DFT results

crystal, space group, theory, remark, result, measured
CsCl-type PtSc, -, DFT (LDA), -, V/N 16.9 Å³ per atom, volume 17.48 Å³/atom (diffraction)
Sn5Si7, Cm, HSE06@PBE, -, computed electronic band gap 0.72 eV, -
cubic titanium orthosilicate, "F-43m, no. 216", DFT-PBE, doubtful, harmonic mean of the directional hole effective masses 1.686 m0, -
hexagonal Co6NbGe6, "P6/mmm, no. 191", RPBE, doubtful: it includes the strain energy of another functional's geometry, ΔH_f -0.17 eV atom⁻¹, -